Computed values

| Compound | Space group | System | measured | Theory | Result |
|---|---|---|---|---|---|
| MgZrAg | P6_3/mmc | - | - | DFT (PBEsol) | resistivity times mean free path, ρλ (in the basal plane) 29.13 10⁻¹⁶ Ω m²; resistivity times mean free path, ρλ (along c) 8.392 10⁻¹⁶ Ω m²; Poisson's ratio (Hill average) 0.291; longitudinal speed of sound in a polycrystal 4.704 km/s; transverse speed of sound in a polycrystal 2.556 km/s; elastic Debye temperature 317.4 K |
| stannite Cu2ZnGeSe4 | I-42m | -1% biaxial strain in the (001) plane | unstrained Cu2ZnGeSe4 (I-42m): volume 21.73 Å³/atom (diffraction) | HSE06 hybrid DFT | volume 22 Å³/atom |